Task: estimate the DFT (PBE) result for the (110) face of zinc blende Si0.5Sn0.5 (12.7 Å film, hydrogen-capped).
Answer: calculated band gap 0.96 eV

Q: What does DFT (PBEsol) give for a F_i^0 center in trigonal ordered Sn0.25Si0.25Ge0.5 [P3m1] (32-atom cell)?
A: The largest shift of a host atom is 0.060 Å.

Task: estimate the rSCAN result for a sheet of SiS2 [P42/nmc] (2 layers).
Answer: electron affinity 3.94 eV

Q: What does r2SCAN meta-GGA give for a neutral Sr vacancy in cubic SrF2 [Fm-3m] (24-atom cell)?
A: The net spin moment of the cell is 2 μB and the largest spin moment on one atom is 0.186 μB.

Task: estimate the HSEsol result for a nanosheet of trigonal ordered Sn0.75Ge0.25Se2 [P-3m1] (2 layers).
Answer: electron affinity 5.55 eV

Q: What does DFT (PBE) give for the (110) face of tetragonal Fe-Co-Pd compound FeCo2Pd [P4mm] (3.7 Å film)?
A: The work function is 4.67 eV.

Q: What does r2SCAN meta-GGA give for the (110) face of orthorhombic ordered Ge0.5Si0.5O2 [C222_1] (14.9 Å film)?
A: The ionization potential is 8.61 eV.

Task: estimate the r2SCAN meta-GGA result for a V_Si^0 center (5-fold site) in CaBe2Ge2-type CeIr2Si2 (30-atom cell) (remark: doubtful).
Answer: net spin moment of the cell 4.115 μB

Q: What does DFT (PBEsol) give for a neutral Si vacancy (site 3 of 8) in HfTi2WSi8 [Pm] (24-atom cell, from the pure elements) (remark: doubtful: it includes the strain energy of another functional's geometry)?
A: The defect formation energy is 0.36 eV.

Q: What does PBE+D3(BJ) give for WMoSe4 [Pmma]?
A: The volume is 19.8 Å³ per atom.

Task: estimate the PBE+D3(BJ) result for a V_I^0 center (site 2 of 4) in trigonal Pb2SnBr2I4 [P3m1] (36-atom cell, from the pure elements).
Answer: defect formation energy 2.70 eV

Q: What does HSE06@PBE give for the (10-11) surface of lonsdaleite (C) [P63/mmc] (16.4 Å film, hydrogen-capped)?
A: The electron affinity is 0.72 eV.

Task: estimate the PBE0@PBE result for a sheet of α-ZrNI [Pmmn] (1 layer).
Answer: calculated smallest direct gap 3.251 eV

Q: What does PBE+D3(BJ) give for Ta4Pt4S11ClSe4 [P3m1]?
A: The density of states within about 0.4 eV of the Fermi level is 0.410 states/eV per atom.

Task: estimate the DFT (PBE) result for the (010) face of monoclinic indium gallium aluminum phosphide (InGaAlP3) [Cm] (4.0 Å film).
Answer: ionization potential 5.68 eV

Q: What does r2SCAN meta-GGA give for the (100) surface of Cu4Al3 [C2/m] (8.4 Å film)?
A: The density of states within about 0.2 eV of the Fermi level is 0.302 states/eV per atom.

Task: estimate the PBE+D3(BJ) result for an As_O center (site 1 of 9) in rhombohedral C3S (1 in 15) (remark: doubtful: it includes the strain energy of another functional's geometry).
Answer: substitution energy 7.46 eV

Q: What does r2SCAN+rVV10 give for a nanosheet of rhombohedral bismuth(III) telluride [R-3m] (1 layer)?
A: The calculated smallest direct gap is 1.487 eV.
Experiment gives bulk Bi2Te3 (R-3m) a smallest direct gap of 0.18 eV.

Task: estimate the r2SCAN meta-GGA result for the (010) face of orthorhombic platinum palladium silicide (PtPdSi2) [Pmc2_1] (18.0 Å film) (remark: doubtful: it includes the strain energy of another functional's geometry).
Answer: surface energy 2.09 J/m²

Task: estimate the PET-OMat-S (machine-learned potential) result for a V_Si^0 center (site 2 of 3) in tetragonal GeSi5 [I-4m2] (30-atom cell, Ge-rich).
Answer: defect formation energy 3.65 eV

Task: estimate the MACE-MPA-0 (machine-learned potential) result for Fe2CoNi2 [I4/mmm].
Answer: lowest optical phonon at the zone centre (negative if imaginary) 105.6 cm⁻¹

Task: estimate the DFT (PBEsol) result for cubic lanthanum platinum oxide (La2Pt2O7) [Fd-3m].
Answer: lattice constant a 10.48 Å

Task: estimate the PBE+D3 result for a sheet of Janus SnSSe [P3m1] (1 layer).
Answer: mean electron mass 0.35 electron masses

Task: estimate the HSE06 hybrid DFT result for the (11-20) face of trigonal Hg3S2Te [P3m1] (4.4 Å film).
Answer: calculated smallest direct gap 2.022 eV

Q: What does DFT (PBEsol) give for the (110) face of germanium(IV) sulfide-II (13.8 Å film)?
A: The surface energy is 0.60 J/m².

Q: What does r2SCAN meta-GGA give for the (100) face of orthorhombic InAl2SbAs2 [Imm2] (10.5 Å film)?
A: The ionization potential is 5.13 eV.

Q: What does r2SCAN meta-GGA give for the (110) surface of LiAsSe2 [C2/m] (5.4 Å film)?
A: The electron affinity is 4.77 eV.

Q: What does DFT (PBEsol) give for the (10-10) face of trigonal Ru-Co compound RuCo [P-3m1] (4.6 Å film)?
A: The work function is 4.76 eV.

Task: estimate the AM05 result for rock-salt PbSe [Fm-3m].
Answer: volume 29.4 Å³ per atom
When PbSe (Fm-3m) is measured, the volume is 28.67 Å³/atom (298 K, diffraction).

Task: estimate the DFT-LDA result for cubic argentous oxide (remark: doubtful).
Answer: energy of formation -0.13 eV per atom
When it is measured, the formation enthalpy is -31.05 kJ/mol (298.15 K).

Q: What does DFT-LDA give for the (100) face of orthorhombic ordered PtGe0.5Si0.5 [Pmn2_1] (5.4 Å film)?
A: The work function is 5.01 eV.

Q: What does DFT (PBEsol) give for an Al_P^0 center (site 2 of 2) in rhombohedral ordered AlP0.5Sb0.375As0.125 [R3m] (32-atom cell)?
A: The mean outward shift of the defect site's first shell of neighbours is 0.074 Å and the largest shift of a host atom is 0.153 Å.